Computed values

formula & symmetry & method & cell volume per atom [Å³ per atom] & observed \\
\hline
WC-type NbN & - & PET-OMAD-S (machine-learned potential) & 10.7 & volume = 10.44 Å³/atom (diffraction) \\
VTiGe$_{2}$Si$_{2}$ & F222 & r²SCAN & 14.2 & - \\
Cd2V2O7 & C2/m & GGA-PBE & 14.6 & Cd2V2O7 (P-1): volume = 12.79 Å³/atom (296 K, diffraction) \\
Hf3S3Te2Se & C2/m & PBE+D3(BJ) & 24.3 & - \\